crystal  space group  method  result  observed
SrZnIn₃  Cmcm, orthorhombic  r²SCAN  plasma frequency 4.85 eV; rms Fermi velocity 9.49 ×10⁵ m/s; resistivity times mean free path 21.3 ×10⁻¹⁶ Ω m²; lowest plasma frequency 3.02 eV; highest plasma frequency 5.82 eV; resistivity times mean free path along best axis 16.0 ×10⁻¹⁶ Ω m²  -
Zr₂Ag₂Al  Cmmm, orthorhombic  r²SCAN  plasma frequency 3.95 eV; rms Fermi velocity 4.72 ×10⁵ m/s; resistivity times mean free path 16.0 ×10⁻¹⁶ Ω m²; lowest plasma frequency 2.34 eV; highest plasma frequency 4.74 eV; resistivity times mean free path along best axis 10.9 ×10⁻¹⁶ Ω m²  -
Pd15AgSn4  P4/mmm  r²SCAN  plasma frequency 2.53 eV; rms Fermi velocity 2.47 ×10⁵ m/s; resistivity times mean free path 22.3 ×10⁻¹⁶ Ω m²; lowest plasma frequency 1.92 eV; highest plasma frequency 2.79 eV; resistivity times mean free path along best axis 19.0 ×10⁻¹⁶ Ω m²  -
Y₂NiC₄  Ibam, orthorhombic  r²SCAN  plasma frequency 2.66 eV; rms Fermi velocity 4.17 ×10⁵ m/s; resistivity times mean free path 30.9 ×10⁻¹⁶ Ω m²; lowest plasma frequency 1.91 eV; highest plasma frequency 2.99 eV; resistivity times mean free path along best axis 26.3 ×10⁻¹⁶ Ω m²  -
Y₄Ir₃Ag  R3̄m, rhombohedral  r²SCAN  plasma frequency 4.50 eV; rms Fermi velocity 5.86 ×10⁵ m/s; resistivity times mean free path 15.0 ×10⁻¹⁶ Ω m²; lowest plasma frequency 4.49 eV; highest plasma frequency 4.53 eV; resistivity times mean free path along best axis 14.6 ×10⁻¹⁶ Ω m²  -
Ti₃GaC₂  P6₃/mmc, hexagonal  r²SCAN  plasma frequency 3.60 eV; rms Fermi velocity 4.71 ×10⁵ m/s; resistivity times mean free path 18.4 ×10⁻¹⁶ Ω m²; lowest plasma frequency 1.85 eV; highest plasma frequency 4.21 eV; resistivity times mean free path along best axis 13.6 ×10⁻¹⁶ Ω m²  -
KAg₂IrF₈  P2/m, monoclinic  r²SCAN  plasma frequency 0.72 eV; rms Fermi velocity 1.65 ×10⁵ m/s; resistivity times mean free path 166 ×10⁻¹⁶ Ω m²; lowest plasma frequency 0.25 eV; highest plasma frequency 1.13 eV; resistivity times mean free path along best axis 70.3 ×10⁻¹⁶ Ω m²  -
Sc₃Ag₄  I4/mmm, tetragonal  r²SCAN  plasma frequency 3.32 eV; rms Fermi velocity 4.53 ×10⁵ m/s; resistivity times mean free path 21.5 ×10⁻¹⁶ Ω m²; lowest plasma frequency 2.15 eV; highest plasma frequency 3.77 eV; resistivity times mean free path along best axis 16.9 ×10⁻¹⁶ Ω m²  -
La₂RuAuN  P4/mmm, tetragonal  r²SCAN  plasma frequency 4.34 eV; rms Fermi velocity 6.32 ×10⁵ m/s; resistivity times mean free path 17.1 ×10⁻¹⁶ Ω m²; lowest plasma frequency 4.31 eV; highest plasma frequency 4.42 eV; resistivity times mean free path along best axis 17.0 ×10⁻¹⁶ Ω m²  -
α-ThNi₂P₂  -  r²SCAN  plasma frequency 2.68 eV; rms Fermi velocity 3.00 ×10⁵ m/s; resistivity times mean free path 21.9 ×10⁻¹⁶ Ω m²; lowest plasma frequency 2.32 eV; highest plasma frequency 3.02 eV; resistivity times mean free path along best axis 18.0 ×10⁻¹⁶ Ω m²  -
Li₈LuO₆  R3̄, rhombohedral  r²SCAN  plasma frequency 1.33 eV; rms Fermi velocity 1.14 ×10⁵ m/s; resistivity times mean free path 34.6 ×10⁻¹⁶ Ω m²; lowest plasma frequency 1.29 eV; highest plasma frequency 1.40 eV; resistivity times mean free path along best axis 33.5 ×10⁻¹⁶ Ω m²  -
CaMg3Zn8  R3m  r²SCAN  plasma frequency 5.44 eV; rms Fermi velocity 8.66 ×10⁵ m/s; resistivity times mean free path 15.3 ×10⁻¹⁶ Ω m²; lowest plasma frequency 5.35 eV; highest plasma frequency 5.62 eV; resistivity times mean free path along best axis 14.4 ×10⁻¹⁶ Ω m²  -
Y₂CoIr₄P₃  P4̄m2, tetragonal  r²SCAN  plasma frequency 2.45 eV; rms Fermi velocity 3.14 ×10⁵ m/s; resistivity times mean free path 29.8 ×10⁻¹⁶ Ω m²; lowest plasma frequency 0.61 eV; highest plasma frequency 2.97 eV; resistivity times mean free path along best axis 20.4 ×10⁻¹⁶ Ω m²  -
Y₄InTe₂Se  P2/m, monoclinic  r²SCAN+rVV10  plasma frequency 3.34 eV; rms Fermi velocity 5.42 ×10⁵ m/s; resistivity times mean free path 25.5 ×10⁻¹⁶ Ω m²; lowest plasma frequency 2.98 eV; highest plasma frequency 3.60 eV; resistivity times mean free path along best axis 22.6 ×10⁻¹⁶ Ω m²  -
Zr₅Au₃B  P6₃/mcm, hexagonal  r²SCAN  plasma frequency 2.04 eV; rms Fermi velocity 1.89 ×10⁵ m/s; resistivity times mean free path 27.4 ×10⁻¹⁶ Ω m²; lowest plasma frequency 1.29 eV; highest plasma frequency 3.02 eV; resistivity times mean free path along best axis 15.4 ×10⁻¹⁶ Ω m²  -
Sr2MnPt3Sb4  P-4m2  r²SCAN  plasma frequency 3.50 eV; rms Fermi velocity 6.23 ×10⁵ m/s; resistivity times mean free path 28.0 ×10⁻¹⁶ Ω m²; lowest plasma frequency 2.35 eV; highest plasma frequency 3.95 eV; resistivity times mean free path along best axis 22.0 ×10⁻¹⁶ Ω m²  -
La₆Bi₅Te  C2/m, monoclinic  r²SCAN+rVV10  plasma frequency 2.56 eV; rms Fermi velocity 6.10 ×10⁵ m/s; resistivity times mean free path 46.5 ×10⁻¹⁶ Ω m²; lowest plasma frequency 2.48 eV; highest plasma frequency 2.66 eV; resistivity times mean free path along best axis 42.6 ×10⁻¹⁶ Ω m²  -
Nb3Co5  Cmmm  r²SCAN  plasma frequency 2.96 eV; rms Fermi velocity 2.99 ×10⁵ m/s; resistivity times mean free path 17.5 ×10⁻¹⁶ Ω m²; lowest plasma frequency 2.80 eV; highest plasma frequency 3.24 eV; resistivity times mean free path along best axis 14.6 ×10⁻¹⁶ Ω m²  -
ordered Ba₀.₆₂₅Ca₀.₃₇₅  P4/mmm, tetragonal  r²SCAN  plasma frequency 1.53 eV; rms Fermi velocity 2.68 ×10⁵ m/s; resistivity times mean free path 62.6 ×10⁻¹⁶ Ω m²; lowest plasma frequency 1.46 eV; highest plasma frequency 1.65 eV; resistivity times mean free path along best axis 56.8 ×10⁻¹⁶ Ω m²  -
Ti₂NbSe₆  C2/m, monoclinic  r²SCAN+rVV10  plasma frequency 2.93 eV; rms Fermi velocity 4.39 ×10⁵ m/s; resistivity times mean free path 26.1 ×10⁻¹⁶ Ω m²; lowest plasma frequency 0.98 eV; highest plasma frequency 3.57 eV; resistivity times mean free path along best axis 17.8 ×10⁻¹⁶ Ω m²  -
Hf₂ZrIn  P4/mmm, tetragonal  r²SCAN  plasma frequency 3.74 eV; rms Fermi velocity 3.95 ×10⁵ m/s; resistivity times mean free path 14.2 ×10⁻¹⁶ Ω m²; lowest plasma frequency 3.67 eV; highest plasma frequency 3.88 eV; resistivity times mean free path along best axis 13.4 ×10⁻¹⁶ Ω m²  -
TiAu₂Zn₆  C2/m, monoclinic  r²SCAN  plasma frequency 5.16 eV; rms Fermi velocity 7.17 ×10⁵ m/s; resistivity times mean free path 13.9 ×10⁻¹⁶ Ω m²; lowest plasma frequency 4.97 eV; highest plasma frequency 5.39 eV; resistivity times mean free path along best axis 12.7 ×10⁻¹⁶ Ω m²  -
Nb5Ru6Zn  Cmmm  r²SCAN  plasma frequency 3.50 eV; rms Fermi velocity 2.82 ×10⁵ m/s; resistivity times mean free path 12.9 ×10⁻¹⁶ Ω m²; lowest plasma frequency 3.27 eV; highest plasma frequency 3.79 eV; resistivity times mean free path along best axis 11.4 ×10⁻¹⁶ Ω m²  -
TiPd₅Al  P4/mmm, tetragonal  r²SCAN  plasma frequency 3.82 eV; rms Fermi velocity 6.53 ×10⁵ m/s; resistivity times mean free path 23.0 ×10⁻¹⁶ Ω m²; lowest plasma frequency 3.18 eV; highest plasma frequency 4.10 eV; resistivity times mean free path along best axis 20.1 ×10⁻¹⁶ Ω m²  -
MgCuAgAl  F4̄3m, cubic  r²SCAN  plasma frequency 7.67 eV; rms Fermi velocity 13.1 ×10⁵ m/s; resistivity times mean free path 11.1 ×10⁻¹⁶ Ω m²  -
EuFe₂As₂  I4/mmm, tetragonal  r²SCAN  plasma frequency 1.33 eV; rms Fermi velocity 2.60 ×10⁵ m/s; resistivity times mean free path 75.9 ×10⁻¹⁶ Ω m²; lowest plasma frequency 1.29 eV; highest plasma frequency 1.42 eV; resistivity times mean free path along best axis 74.5 ×10⁻¹⁶ Ω m²  plasma energy = 1.74 eV (single crystal, in the basal plane, 295 K, Drude-Lorentz fit of ab-plane optical conductivity)
Ca₂Pd₃CuGe₄  P4̄m2, tetragonal  r²SCAN  plasma frequency 5.30 eV; rms Fermi velocity 6.82 ×10⁵ m/s; resistivity times mean free path 12.3 ×10⁻¹⁶ Ω m²; lowest plasma frequency 3.74 eV; highest plasma frequency 5.92 eV; resistivity times mean free path along best axis 9.60 ×10⁻¹⁶ Ω m²  -
La₈C₃N  P6₃mc, hexagonal  r²SCAN  plasma frequency 1.31 eV; rms Fermi velocity 1.98 ×10⁵ m/s; resistivity times mean free path 65.1 ×10⁻¹⁶ Ω m²; lowest plasma frequency 0.86 eV; highest plasma frequency 1.49 eV; resistivity times mean free path along best axis 53.2 ×10⁻¹⁶ Ω m²  -
gamma-TiH  P42/mmc  r²SCAN  plasma frequency 3.27 eV; rms Fermi velocity 3.05 ×10⁵ m/s; resistivity times mean free path 15.2 ×10⁻¹⁶ Ω m²; lowest plasma frequency 2.53 eV; highest plasma frequency 4.39 eV; resistivity times mean free path along best axis 8.74 ×10⁻¹⁶ Ω m²  -
Sc₅ZrNi₄  P4/mmm, tetragonal  r²SCAN  plasma frequency 4.50 eV; rms Fermi velocity 4.34 ×10⁵ m/s; resistivity times mean free path 11.3 ×10⁻¹⁶ Ω m²; lowest plasma frequency 3.11 eV; highest plasma frequency 5.05 eV; resistivity times mean free path along best axis 9.23 ×10⁻¹⁶ Ω m²  -
Hf3Pd4P4  Pm  r²SCAN  plasma frequency 1.08 eV; rms Fermi velocity 2.80 ×10⁵ m/s; resistivity times mean free path 132 ×10⁻¹⁶ Ω m²; lowest plasma frequency 0.87 eV; highest plasma frequency 1.24 eV; resistivity times mean free path along best axis 101 ×10⁻¹⁶ Ω m²  -
Pt₃AgB  Imm2, orthorhombic  r²SCAN  plasma frequency 5.76 eV; rms Fermi velocity 7.85 ×10⁵ m/s; resistivity times mean free path 12.1 ×10⁻¹⁶ Ω m²; lowest plasma frequency 4.54 eV; highest plasma frequency 7.46 eV; resistivity times mean free path along best axis 6.84 ×10⁻¹⁶ Ω m²  -